szomolnokite (FeSO4·H2O) / r2SCAN meta-GGA / enthalpy of formation: -1.35 eV atom⁻¹ [experiment: formation enthalpy -1243 kJ/mol for FeH2SO5 (298.15 K, compiled experimental value)]
CuHgSbSe2S [Cmc2_1, #36] / r²SCAN+rVV10 / average volume per atom: 24.4 Å^3/atom
KRuO3 [P63/mmc] / HSE06 hybrid DFT / computed energy gap: 2.39 eV
BiNiReO6 [Pna21] / r²SCAN+U / highest magnetic moment on any atom: 1.67 Bohr magnetons / magnetization: 0.00 T / energy gain of the FM state over the most stable alternative spin configuration: -6 meV per magnetic atom
TlInS2-III [P63/mmc] / DFT (PBE) / enthalpy of formation: -0.53 eV atom⁻¹
Bi2InO4Cl [P4/mmm, #123] / r²SCAN+rVV10 / total magnetic moment per atom: 0.00 Bohr magnetons per atom
ScTiFe2Co4 [P4/mmm, #123] / r2SCAN meta-GGA / calculated density: 7.11 g cm⁻³ / cohesive energy: 4.87 eV atom⁻¹ / Fermi-level density of states: 0.315 per eV per atom
Li4Sr3Si2N6 [C2/m, #12] / r2SCAN meta-GGA / enthalpy of formation: -1.07 eV atom⁻¹
As4Te3 [R-3m] / r²SCAN+rVV10 / average volume per atom: 25.7 Å^3/atom
Be6Si3N8 [P-4m2, #115] / DFT (PBE) / average volume per atom: 7.9 Å^3/atom
terbium metaborate [P2_1, #4] / DFT (PBE) / calculated density: 5.50 g cm⁻³
niobium trialuminide [I4/mmm, #139] / r2SCAN meta-GGA / average volume per atom: 15.7 Å^3/atom